Calculated properties

crystal, symmetry, case, measured, functional, remark, result
fluorite-type LaH2, -, "-1.5% biaxial strain in the (001) plane, other dimensions held", -, WC, -, density of states N(E) averaged over approximately EF ± 0.2 eV 0.310 states/eV per atom; average electron speed at the Fermi level 5.175 10⁵ m/s
MoB, P-6m2, on the lattice of MoC, -, DFT-r2SCAN, -, density of states N(E) averaged over approximately EF ± 0.2 eV 0.778 states/eV per atom; average electron speed at the Fermi level 4.849 10⁵ m/s; direction-averaged Drude plasma frequency 7.512 eV; free-carrier plasma energy in the ab plane 6.869 eV; unscreened plasma frequency along c 8.655 eV; directionally averaged resistivity–mean free path product 5.011 10⁻¹⁶ Ω m²
NbTa2N3, P-62m, -, -, DFT-PBE, -, density of states N(E) averaged over approximately EF ± 0.2 eV 0.129 states/eV per atom
Heusler LiPd2Ge, Fm-3m, -2% uniaxial strain along [001], -, DFT-PBE, -, "density of states N(E) averaged over approximately EF ± 0.2 eV 0.473 states/eV per atom; average electron speed at the Fermi level 6.744 10⁵ m/s; strain-induced change in total energy -0.025 meV per atom; uniaxial stress (+ tensile, − compressive) -0.154 GPa"
VZrC2, P4/mmm, on the lattice of TiVC2, -, DFT (LDA), -, density of states N(E) averaged over approximately EF ± 0.2 eV 0.363 states/eV per atom; average electron speed at the Fermi level 4.764 10⁵ m/s
3C-Ag, -, -, "shear modulus 30 GPa (fcc), Young's modulus 79 GPa (polycrystal, 291 K, worked, static or longitudinal vibrations), C11 122.2 GPa (fcc, single crystal, 298 K, adiabatic), C12 94 GPa (fcc, single crystal, 300 K)", DFT-PBEsol, -, density of states N(E) averaged over approximately EF ± 0.2 eV 0.263 states/eV per atom; average electron speed at the Fermi level 14.16 10⁵ m/s; Voigt–Reuss–Hill shear modulus 34.87 GPa; Hill-averaged Young's modulus 95.34 GPa; elastic constant C11 144.2 GPa; elastic constant C12 107.2 GPa
Al3Ru2, I4/mmm, -, -, DFT-PBEsol, -, density of states N(E) averaged over approximately EF ± 0.2 eV 0.260 states/eV per atom; Voigt–Reuss–Hill shear modulus 113.8 GPa; Hill-averaged Young's modulus 284.8 GPa; elastic constant C11 335.4 GPa; elastic constant C12 134.9 GPa; elastic constant C13 122.5 GPa
NbHf2C2N, I4mm, -, -, DFT-PBEsol, -, density of states N(E) averaged over approximately EF ± 0.2 eV 0.286 states/eV per atom; Voigt–Reuss–Hill shear modulus 198.9 GPa; Hill-averaged Young's modulus 484.3 GPa; elastic constant C11 551.3 GPa; elastic constant C12 212.0 GPa; elastic constant C13 113.9 GPa
A15 V3Sb, -, -, -, DFT-PBE, doubtful, density of states N(E) averaged over approximately EF ± 0.2 eV 0.603 states/eV per atom
fcc La, Fm-3m, -, -, DFT (LDA), -, density of states N(E) averaged over approximately EF ± 0.2 eV 1.834 states/eV per atom; average electron speed at the Fermi level 4.524 10⁵ m/s
shandite-type Ni3Sn2S2, R-3m, -, -, DFT-r2SCAN, -, density of states N(E) averaged over approximately EF ± 0.2 eV 0.436 states/eV per atom
CsCl-type ZnY, -, +3% uniaxial strain along [001], -, DFT-PBEsol, -, density of states N(E) averaged over approximately EF ± 0.2 eV 1.141 states/eV per atom; average electron speed at the Fermi level 2.857 10⁵ m/s; direction-averaged Drude plasma frequency 4.067 eV; free-carrier plasma energy in the ab plane 3.811 eV; unscreened plasma frequency along c 4.536 eV; directionally averaged resistivity–mean free path product 11.18 10⁻¹⁶ Ω m²
MoRu, R-3m, -, -, DFT-PBEsol, -, density of states N(E) averaged over approximately EF ± 0.2 eV 1.004 states/eV per atom; average electron speed at the Fermi level 5.741 10⁵ m/s; direction-averaged Drude plasma frequency 8.763 eV; free-carrier plasma energy in the ab plane 9.310 eV; unscreened plasma frequency along c 7.551 eV; directionally averaged resistivity–mean free path product 4.623 10⁻¹⁶ Ω m²
Mo2Ti, I4/mmm, on the lattice of WMo2, -, DFT-r2SCAN, -, density of states N(E) averaged over approximately EF ± 0.2 eV 0.794 states/eV per atom; average electron speed at the Fermi level 4.769 10⁵ m/s; direction-averaged Drude plasma frequency 6.201 eV; free-carrier plasma energy in the ab plane 6.872 eV; unscreened plasma frequency along c 4.572 eV; directionally averaged resistivity–mean free path product 7.592 10⁻¹⁶ Ω m²
Ga2Se3, R-3c, -, -, DFT-r2SCAN, doubtful, density of states N(E) averaged over approximately EF ± 0.2 eV 0.012 states/eV per atom
LaCuSi, P63/mmc, -, -, DFT-PBE, doubtful, density of states N(E) averaged over approximately EF ± 0.2 eV 0.449 states/eV per atom
TaWSi, Ima2, -, -, DFT-PBE, -, density of states N(E) averaged over approximately EF ± 0.2 eV 0.730 states/eV per atom
TiMoC, R3m, -, -, r2SCAN+SOC, -, density of states N(E) averaged over approximately EF ± 0.2 eV 0.680 states/eV per atom; average electron speed at the Fermi level 2.608 10⁵ m/s
C54 TiSi2, -, -, plasma energy 4.2 eV (optical), DFT-PBEsol, -, density of states N(E) averaged over approximately EF ± 0.2 eV 0.363 states/eV per atom; direction-averaged Drude plasma frequency 5.144 eV; directionally averaged resistivity–mean free path product 12.24 10⁻¹⁶ Ω m²
Ta2CSi, Pmm2, -, -, SCAN, -, density of states N(E) averaged over approximately EF ± 0.2 eV 0.502 states/eV per atom; average electron speed at the Fermi level 3.544 10⁵ m/s
C15 ZrV2, Fd-3m, -, Young's modulus 54.5 GPa (resonant ultrasound spectroscopy), DFT-PBEsol, -, density of states N(E) averaged over approximately EF ± 0.2 eV 1.851 states/eV per atom; Voigt–Reuss–Hill shear modulus 13.63 GPa; Hill-averaged Young's modulus 39.68 GPa; elastic constant C11 175.2 GPa; elastic constant C12 139.0 GPa; elastic constant C44 11.26 GPa
face-centered cubic Ir, -, +2.4% uniaxial strain along [001], "Ir (Fm-3m): product of resistivity and mean free path 3.8 10⁻¹⁶ Ω m² (film, 295 K, by Fuchs' model, Fuchs-Sondheimer fit of resistivity against thickness)", AM05, -, density of states N(E) averaged over approximately EF ± 0.2 eV 0.916 states/eV per atom; average electron speed at the Fermi level 7.892 10⁵ m/s; direction-averaged Drude plasma frequency 10.57 eV; free-carrier plasma energy in the ab plane 10.51 eV; unscreened plasma frequency along c 10.68 eV; directionally averaged resistivity–mean free path product 3.718 10⁻¹⁶ Ω m²
In3Sb2As, P3m1, -, -, PW91, doubtful, density of states N(E) averaged over approximately EF ± 0.2 eV 0.036 states/eV per atom
CsCl-type RuSi, Pm-3m, +1.5% uniaxial strain along [110], -, DFT-r2SCAN, doubtful, density of states N(E) averaged over approximately EF ± 0.2 eV 0.101 states/eV per atom